Simulation summary

Formula  Symmetry  System  Method  Remark  Result  expt.
BaAu2P4  Fddd  -  DFT-HSE06  without LO-TO splitting  highest phonon wavenumber at q = 0 (without LO–TO splitting) 470 cm-1  -
Rb2KTeH  P4/mmm  -  DFT-r2SCAN  -  atomic volume 33.8 Å^3/atom  -
B3N2P  Imm2, no. 44  +3.6% biaxial (100) strain at constant perpendicular cell length  GFN1-xTB (tight binding)  -  lowest optical phonon frequency at Γ (imaginary shown as negative) 348.3 cm-1  -
ordered Hg0.5Zn0.5S0.25Te0.75  Pm, no. 6  P = 4 GPa  PET-OMat-S (machine-learned potential)  without LO-TO splitting  highest phonon wavenumber at q = 0 (without LO–TO splitting) 256 cm-1  -
ordered BaZn0.5Cd1.5Ge2  C222, no. 21  -  DFT-HSE06  -  atomic volume 24.4 Å^3/atom  -
TiSi2C3  P3m1, no. 156  -  MS0  -  atomic volume 11.3 Å^3/atom  -
Sr3As2P  P-62m, no. 189  -  TM  doubtful: the gap is so narrow that the bands may be inverted  average electron effective mass 0.20 m_e  -
Hf4N  Pm-3m, no. 221  -  M06-SX  -  atomic volume 18.2 Å^3/atom  -
wurtzite ZnTe  P63mc  -1.2% biaxial strain in the (10-10) plane  mBJ  -  computed Eg^dir 2.391 eV  ZnTe (P63mc): band gap = 2.3 eV (nanostructure, micro-photoluminescence of single nanowires at room temperature)
TiNiIn  P-62m, no. 189  -  DFT (LDA)  -  N(E) within ~0.4 eV of EF 0.753 states/eV per atom  -
Ta3Nb4  I4/mmm  -0.75% biaxial strain in the (110) plane  DFT-HSE06  -  N(E) within ~0.2 eV of EF 1.136 states/eV per atom; strain-induced change in total energy 1.212 meV/atom; average in-plane normal stress (+ tensile, − compressive) -1.613 GPa  -
V3C2Si  P63/mmc, no. 194  -  DFT-r2SCAN  -  atomic volume 10.5 Å^3/atom  -
Ru3ZnSiGe  I4/mmm, no. 139  -  DFT-HSE06  doubtful: the cell and its end members may not have kept one structure  energy relative to the composition-weighted average of Ru3ZnSi2 and Ru3ZnGe2 in their P4/mmm forms 15.36 meV/atom  -
Ba2Bi3  Immm, no. 71  under biaxial strain of -2% in the (001) plane  DFT-HSE06  -  atomic volume 37.7 Å^3/atom  unstrained Ba2Bi3 (Immm): volume = 38.43 Å³/atom (293 K, diffraction)
Ba2CoAuN  P4/mmm  at 4.5 GPa  DFT-r2SCAN  without LO-TO splitting  highest phonon wavenumber at q = 0 (without LO–TO splitting) 832 cm-1  -
AlSn2GeC3N  Pm, no. 6  -  DFT-r2SCAN  -  atomic volume 13.6 Å^3/atom  -
TiZr2Si2  P4/mbm  on the lattice of TiTa2Si2  DFT-r2SCAN  -  N(E) within ~0.2 eV of EF 0.844 states/eV per atom  -
K2ZrH6  P-62m, no. 189  -  DFT (LDA)  -  average electron effective mass 1.54 m_e  -
Cs2Na2OAt2  I4/mmm  -  DFT-r2SCAN  -  heat of formation -1.46 eV per atom  -
HgO  P63mc, no. 186  -  DFT-r2SCAN  -  atomic volume 17.4 Å^3/atom  HgO (Imm2): volume = 16.13 Å³/atom (diffraction)
Zr5Zn  P4/mmm, no. 123  -  DFT-HSE06  doubtful: it includes the strain energy of another functional's geometry  heat of formation -0.05 eV per atom  -
BaHfV2O8  P-3m1, no. 164  under biaxial strain of +1% in the (10-10) plane  optB88-vdW+U  -  computed Eg^dir 3.311 eV  -
ordered In0.6Al0.4P0.4As0.6  R3m, no. 160  under biaxial strain of -0.5% in the (0001) plane  DFT-HSE06  -  a 4.115 angstrom; lattice parameter c 50.97 angstrom; D_calc 4.567 g/cc; average nearest-neighbour interatomic distance 2.495 angstrom; minimum distance from In to its nearest neighbors 2.535 angstrom; maximum first-shell In–neighbour separation r_max 2.628 angstrom  -
RhGaS  Pmn21, no. 31  -  PET-MAD-S 1.6 (machine-learned potential)  without LO-TO splitting  highest phonon wavenumber at q = 0 (without LO–TO splitting) 388 cm-1  -
RhAl3  Cmcm, no. 63  -  DFT (LDA)  -  N(E) within ~0.2 eV of EF 0.359 states/eV per atom  -
V3Nb3Ir2  R32, no. 155  -  MACE-MPA-0 (machine-learned potential)  -  heat of formation -0.39 eV per atom  -
SnO  Pmn21  -  r2SCAN+rVV10  without LO-TO splitting  highest phonon wavenumber at q = 0 (without LO–TO splitting) 527 cm-1  -
TiWMoSi6  Fmm2  -  DFT-r2SCAN  -  D_calc 6.745 g/cc; average nearest-neighbour interatomic distance 2.616 angstrom; a 4.555 angstrom; lattice parameter b 7.887 angstrom; lattice parameter c 13.60 angstrom; mean Ti-site bond distance (CN = 10) 2.625 angstrom  -
MgScNS  P4/mmm, no. 123  -  DFT-PBEsol  -  computed electronic band gap 0.51 eV  -
RbIrF6  R-3m, no. 166  -  DFT-HSE06  -  atomic volume 17.6 Å^3/atom  -
AgTlTe  Pnma, no. 62  -  DFT-PBEsol  -  heat of formation -0.17 eV per atom  formation enthalpy = -62.8 kJ/mol (298 K, EMF)
ordered Mg0.2Cd0.8O  I-4, no. 82  [001] axis strained uniaxially by -1.5%  PBEsol0+SOC  without LO-TO splitting  highest phonon wavenumber at q = 0 (without LO–TO splitting) 526 cm-1  -